First-principles data

Experiment gives CuS2 (P21) a volume of 15.50 Å³/atom (293 K, diffraction). the learned potential PET-MAD, at its own relaxed structure and not DFT's predicts that CuS₂ (space group I4̄, no. 82) has a volume in a learned potential, at its own relaxed structure of 22.95 Å³ per atom, a formation energy in a learned potential, at its own relaxed structures of 0.010 eV per atom and an energy above rivals in a learned potential, at its own relaxed structures of 192 meV per atom.
HSE06 hybrid DFT predicts that LaLuSe₃ (space group Pnma, no. 62) has a theoretical band gap of 0.99 eV.